First-principles data

- brookite TiO2 [Pbca], (010) surface, 4.6 Å film: r²SCAN calculated bandgap energy 3.71 eV; vs expt.: bulk TiO2 (brookite, Pbca): band gap 3.2 eV (approximate)
- LiMg2Ag (110) [Fm-3m, cubic], 4.7 Å thin film: r2SCAN+rVV10 calculated bandgap energy 0.00 eV
- In3GaSe3S [Pm, monoclinic], 2D form, thickness 1 layer: DFT-LDA calculated bandgap energy 1.48 eV
- Ga3AlSb4 [P3m1, trigonal]: HSE06@PBE calculated bandgap energy 0.73 eV
- Au5CuSn6 (10-10) [P-3m1, trigonal], 7.5 Å thin film: GGA-PBEsol calculated bandgap energy 0.00 eV
- anti-Ruddlesden-Popper Ca4Sb2O [I4/mmm, tetragonal]: DFT-LDA calculated bandgap energy 0.85 eV
- Li2AlGaO4 [C2221, orthorhombic]: HSE06@PBE calculated bandgap energy 5.51 eV
- Hf4Se3S5 [Cm, monoclinic], 2D form, thickness 1 layer: HSE06@PBE calculated bandgap energy 1.57 eV
- Mo2TeS3, 2D form: HSE06@PBE calculated bandgap energy 2.05 eV
- NaSn2As2 (11-20) [R-3m, rhombohedral], 4.1 Å thin film: r2SCAN+SOC calculated bandgap energy 0.00 eV; vs expt.: bulk NaSn2As2 (R-3m): band gap 0 eV (metallic, no gap)
- ZnCdSe2 (11-20) [R3m, rhombohedral], 4.1 Å thin film: HSE06@PBE calculated bandgap energy 3.00 eV; vs expt.: bulk ZnCdSe2 (alloy, F-43m): band gap 2.1 eV (experimental value quoted from Adachi's 2009 compilation)
- anatase-type ZrO2 [I41/amd], (001) surface, 13.5 Å film: HSE06@PBE calculated bandgap energy 5.06 eV; vs expt.: bulk ZrO2 (phase not stated): band gap 5.8 eV (indirect)
- Mg2CdZnO4 [P4mm], (110) surface, 6.6 Å film: GGA-PBE calculated bandgap energy 1.13 eV
- LaY3Al4O12 [Im-3m]: HSE06@PBE calculated bandgap energy 4.78 eV
- monoclinic indium(II) selenide, 2D form, 3-layer-thick film: HSE06@PBE calculated bandgap energy 1.95 eV; vs expt.: InSe (rhombohedral gamma, R3m): band gap 1.34 eV (few layers, 12 nm, photoluminescence)
- CdHgZnS3 [Cm, monoclinic]: HSE06@PBE calculated bandgap energy 1.56 eV